First-principles data

* monoclinic YScC3N6 (Cm), superlattice with 1/1 periodicity: GGA-PBEsol mean atomic volume 11.6 Å³/atom
* orthorhombic calcium iridium oxide (CaIrO3) (Cmcm): r²SCAN (remark: doubtful) electron spin polarization in an energy window around E_F -43.91 %
* trigonal KNaCu2TeSe (P3m1), superlattice with 1/1 periodicity: optB88-vdW mean atomic volume 24.0 Å³/atom
* orthorhombic Ta-Rh-Ni compound TaRh2Ni (Amm2): PET-OMat-S (machine-learned potential) Hill-averaged shear modulus G_H 102.5 GPa, VRH Young's modulus 269.1 GPa, Poisson's ratio from the Hill-averaged bulk and shear moduli 0.313, speed of sound (longitudinal, polycrystalline) 5.341 km/s, polycrystalline transverse sound velocity 2.788 km/s, θ_D from elastic constants 385.1 K
* orthorhombic Ag-Cu compound AgCu (Cmmm): r²SCAN near-Fermi-level density of states (DOS, window half-width ≈ 0.4 eV) 0.271 states/eV per atom
* beta-HgS: Stillinger-Weber (force field) speed of sound (longitudinal, polycrystalline) 3.622 km/s, polycrystalline transverse sound velocity 1.775 km/s, θ_D from elastic constants 202.6 K [measured: HgS (cinnabar, P3121): longitudinal speed of sound = 2.4 km/s, transverse speed of sound = 1.27 km/s; HgS (phase not stated): Debye temperature = 152 K (calorimetric, extrapolated to 0 K)]
* InSb2Se, sheet, two layers, parallel, Sb over In: rVV10 (remark: doubtful) WF 5.41 eV
* orthorhombic Mn2FeIr2CoAlGa (Pmm2), superlattice with 1/1 periodicity: PET-OMat-S (machine-learned potential) formation enthalpy -0.36 eV/atom
* tetragonal calcium tungsten oxide (CaWO4) (I41/a): r²SCAN unit-cell parameter a 5.258 angstrom, cell length c 11.36 angstrom, mass per unit volume 6.088 g cm⁻³, mean NN distance 1.906 angstrom, average distance between W and its 4 nearest neighbours 1.799 angstrom [measured: a = 5.245, c = 11.381 Å (298 K, diffraction), density = 6.1 g/cm³ (scheelite, synthetic)]
* cubic sodium strontium antimonide (NaSrSb) (F-43m): r²SCAN average electron effective mass 0.67 m₀
* rhombohedral CaPbTl2Se2Br2 (R3m), superlattice with 1/1 periodicity: r²SCAN+rVV10 mass per unit volume 6.371 g cm⁻³, mean NN distance 3.024 angstrom, unit-cell parameter a 4.287 angstrom, cell length c 47.84 angstrom, average distance between Ca and its 6 nearest neighbours 2.958 angstrom, average distance between Pb and its 6 nearest neighbours 3.062 angstrom
* tetragonal Zr-Sc-Co-Ga compound Zr2Sc2Co3Ga (P4mm), superlattice with 2/2 periodicity: GGA-PBEsol near-Fermi-level density of states (DOS, window half-width ≈ 0.4 eV) 0.684 states/eV per atom, electron spin polarization in an energy window around E_F 7.16 %, maximum local spin moment 0.844 μB, MCA energy (positive for easy-axis anisotropy) -0.001 meV atom⁻¹, E_MCA/V (easy axis positive) -0.014 MJ/m³, atomic orbital magnetic moment (most magnetic element) 0.033 μB
* tetragonal Ce2Se2BrCl (P-4m2), superlattice with 1/1 periodicity: BEEF-vdW (remark: doubtful: it includes the strain energy of another functional's geometry) formation enthalpy -1.94 eV/atom
* cubic Ta-Ru-Co-Al compound TaRuCoAl (F-43m): optB88-vdW near-Fermi-level density of states (DOS, window half-width ≈ 0.4 eV) 0.624 states/eV per atom, electron spin polarization in an energy window around E_F 31.98 %, maximum local spin moment 0.742 μB
* orthorhombic Zr-Co-Ni-Pd compound Zr4Co4NiPd (Pmmn), superlattice with 2/2 periodicity: EAM (force field) Hill-averaged shear modulus G_H 31.68 GPa, VRH Young's modulus 88.90 GPa, Poisson's ratio from the Hill-averaged bulk and shear moduli 0.403, speed of sound (longitudinal, polycrystalline) 4.932 km/s, polycrystalline transverse sound velocity 1.988 km/s, θ_D from elastic constants 266.8 K
* cubic magnesium yttrium carbide (MgY3C) (Pm-3m): GGA-PBEsol formation enthalpy -0.23 eV/atom
* orthorhombic chromium germanide (Cr5Ge) (Cmmm): AM05 (remark: doubtful: it includes the strain energy of another functional's geometry) formation enthalpy -0.06 eV/atom
* delta-AuSn: r²SCAN elastic constant C33 152.6 GPa, elastic constant C44 25.47 GPa, Poisson's ratio from the Hill-averaged bulk and shear moduli 0.378, speed of sound (longitudinal, polycrystalline) 3.188 km/s, polycrystalline transverse sound velocity 1.413 km/s, θ_D from elastic constants 166.9 K [measured: Poisson's ratio = 0.3 (hexagonal, resonance)]
* Mn2Rh2Co2AlGa (P-4m2), 1 + 1 superlattice: LDA mean atomic volume 11.9 Å³/atom
* monoclinic Sr3CaCuAgSb2 (Pm), superlattice with 2/2 periodicity: r²SCAN mean atomic volume 29.6 Å³/atom
* rhombohedral BaSrLa2N2O2 (R3m), superlattice with 2/2 periodicity: HSE calculated bandgap 2.04 eV
* cubic potassium iron oxide (KFeO3) (Pm-3m): GGA-PBEsol magnetization M 0.78 μB per atom
* Ti2Pd2SiGe (P21/m), 2 + 2 superlattice: mBEEF (remark: doubtful: the average over energy may be far from the value at the Fermi level itself, and can even change the other way) near-Fermi-level density of states (DOS, window half-width ≈ 0.4 eV) 0.413 states/eV per atom
* orthorhombic barium strontium copper germanide (BaSrCu2Ge4) (Amm2), superlattice with 1/1 periodicity: v2-sregTM calculated bandgap 0.00 eV